Simulation summary

| Compound | Symmetry | System | Theory | Remark | Theoretical band gap [eV] | experimental value |
|---|---|---|---|---|---|---|
| CuHfLa3S7 | #173 | - | HSE06 | doubtful: it relaxed to a cell whose proportions differ from the given one's by over 8% | 3.01 | - |
| Ca3Pt4Y | #139 | - | HSE06 | - | 0.00 | - |
| HfNi3P4PdTi2 | #6 | - | HSE03 | - | 0.00 | - |
| LiNbO6Sc2 | #146 | - | HSE06 | - | 5.54 | - |
| PrRhSi | #129 | - | HSE06 | - | 0.00 | - |
| OSZn2 | #122 | - | GGA-PBEsol | - | 1.16 | ZnO0.5S0.5 (alloy): band gap 2.6 eV (film) |
| AgRuNi2C | P4/mmm | on the lattice of MgRuNi2C | LAK | - | 0.00 | - |
| NbZn6Zr | #65 | P4/mmm ordering | GGA-PBEsol | - | 0.00 | - |
| NaO2Sc | #166 | - | evGW@r2SCAN | - | 4.22 | - |
| CdMnSi | #129 | at the lattice parameters of MgMnSi | rVV10 | - | 0.00 | - |
| As3FeO7 | #20 | - | rMS-RPBEl | not the ground state | 0.00 | - |
| Mg2N4SiTi | #6 | - | PBEsol+DMFT | - | 3.98 | - |
| AlMg2NaS3Se | #8 | +1% equibiaxial strain in (010) | HSE06 | - | 4.06 | - |
| Ag2HfWO6 | Fm-3m | - | GGA-PBEsol | - | 1.63 | - |
| CaLaCo4As4 | P4/mmm | - | HSE06 | - | 0.00 | - |
| Cd2Sn2STe3 | Pmmm | - | rSCAN | - | 0.00 | - |
| SrIn2O4 (strontium indium oxide) | #40 | +1.5% equibiaxial strain in (001) | HSE06 | - | 2.84 | SrIn2O4 (Pnma): optical gap 3.8 eV (from a Tauc plot, at an unstated temperature, by diffuse reflectance, on a powder) |
| Br6Cs2HgPd | #139 | -1% uniaxial strain parallel to [100] | HSE06 | - | 2.52 | - |
| Al8PAs3Sb4 | C2 | +1.5% uniaxial strain along [010] | HSE06@PBE | - | 1.82 | - |
| MnTiF6 | P-1 | - | HSE06 | - | 3.48 | - |
| ClHSTi | #160 | +1.6% equibiaxial strain in (0001) | HSE06+D3 | - | 2.09 | - |
| Al7Nb2Ni2Ta | #8 | +1.5% uniaxial strain parallel to [010] | GGA-PBEsol | - | 0.00 | - |
| Ag4O4S4SbY3 | #107 | - | HSE06 | - | 2.37 | - |
| AgBaLuS3 | #63 | under biaxial strain of +1% in the (001) plane, other dimensions fixed | HSE06 | - | 2.58 | - |